[PBE] Hf3ZrO8 [P-42m]: calculated minimum vertical band gap = 4.507 eV
[PBE+U] NaAuRe2O8 [I-4]: calculated minimum vertical band gap = 1.354 eV
[HSE06@PBE] Al3Ga3As4Sb2 [Cm]: calculated minimum vertical band gap = 1.139 eV
[HSE06@PBE] 6H-SiC [P63mc], +1% uniaxial strain along [11-20]: calculated minimum vertical band gap = 4.139 eV [observed: unstrained SiC (3C, F-43m): smallest direct gap 6.0 eV (298 K)]
[r2SCAN] Ga2AlN3 [R3]: calculated minimum vertical band gap = 3.240 eV [observed: Ga2AlN3 (alloy, P63mc): band gap 4.09 eV (film, photoluminescence peak)]
[B3LYP] ordered Ga0.5Al0.5P0.5Sb0.5 [R3m]: calculated minimum vertical band gap = 1.380 eV
[AM05] diindium pentatelluride [I4/m]: calculated minimum vertical band gap = 0.999 eV
[LDA+SOC] barium chloride [P-3m1]: calculated minimum vertical band gap = 4.594 eV
[B3LYP] wurtzite gallium nitride: calculated minimum vertical band gap = 3.469 eV [observed: band gap 3.4 eV (bulk)]
[PBE+D3] LiCuBr2 [P-4m2], -0.75% biaxial strain in the (001) plane (remark: doubtful: it relaxed to a cell whose proportions differ from the given one's by over 8%): calculated minimum vertical band gap = 1.387 eV
[r2SCAN] ordered Sn0.25Si0.25Ge0.5 [Pmm2] (remark: doubtful: the gap is so narrow that the bands may be crossed or inverted): calculated minimum vertical band gap = 0.248 eV
[r2SCAN] AlPb2TaO6 [Pmm2], lattice parameters set to ScPb2TaO6 values: calculated minimum vertical band gap = 3.200 eV
[PBE+D3] 2H-copper indium oxide, -3% biaxial strain in (0001), no Poisson relaxation: calculated minimum vertical band gap = 0.807 eV
[PBE0@PBE] RbCaI3 [Pnma]: calculated minimum vertical band gap = 5.409 eV
[r²SCAN0] ordered Na0.75Li0.25S [P3m1], (0001) in-plane biaxial strain of -2%: calculated minimum vertical band gap = 3.184 eV
[HSE06@PBE] potassium niobate [R-3]: calculated minimum vertical band gap = 6.094 eV
[HSE06@PBE] ordered MgSn0.5Si0.5N2 [I-4], +0.75% uniaxial deformation along [100]: calculated minimum vertical band gap = 3.808 eV
[r2SCAN] Pt3TeO6 [R3], lattice parameters set to Ni3TeO6 values (remark: doubtful: the gap is so narrow that the bands may be crossed or inverted): calculated minimum vertical band gap = 0.251 eV
[PW91] RbLuSe2 [R-3m], +3% uniaxial deformation along [0001]: calculated minimum vertical band gap = 2.182 eV
[PBEsol] cadmium sulfate [Cmcm]: calculated minimum vertical band gap = 3.341 eV
[PBE0@PBE] K2PtSeS [Pmmm], (001) in-plane biaxial strain of -0.8%: calculated minimum vertical band gap = 3.475 eV
[PBE0@PBE] ordered Ga0.75Al0.25P0.25As0.75 [Cm], +2.4% biaxial strain in (010), no Poisson relaxation: calculated minimum vertical band gap = 1.974 eV
[PBE+SOC] cubic lead titanate: calculated minimum vertical band gap = 1.589 eV
[AM05] NaLiHgTe2 [P-4m2]: calculated minimum vertical band gap = 0.464 eV
[PBEsol] Zr3Si3N8 [R3], +2.4% biaxial strain in the (0001) plane: calculated minimum vertical band gap = 2.376 eV
[TASK] ZrCoBi [F-43m]: calculated minimum vertical band gap = 2.102 eV
[HSE06@PBE] TaSbO5 [I4mm]: calculated minimum vertical band gap = 3.823 eV
[PBE] In3SbS3 [R3c]: calculated minimum vertical band gap = 1.124 eV
[GW (G0W0@PBE)] NaBeSb [P6_3/mmc], (0001) in-plane biaxial strain of -1.6%: calculated minimum vertical band gap = 2.126 eV
[LDA] magnesium oxide [Fm-3m]: calculated minimum vertical band gap = 4.627 eV [observed: band gap 7.7 eV (rock salt)]
[GW (G0W0@PBEsol)] lithium hafnate [C2/m], (001) in-plane biaxial strain of +2%: calculated minimum vertical band gap = 6.803 eV
[HSE06@PBE] Sr2CaWO6 [Fm-3m], external pressure of 4 GPa: calculated minimum vertical band gap = 4.771 eV [observed: Sr2CaWO6 (P21/c) at ambient pressure: optical gap 3.6 eV (at room temperature, from the onset of optical absorption)]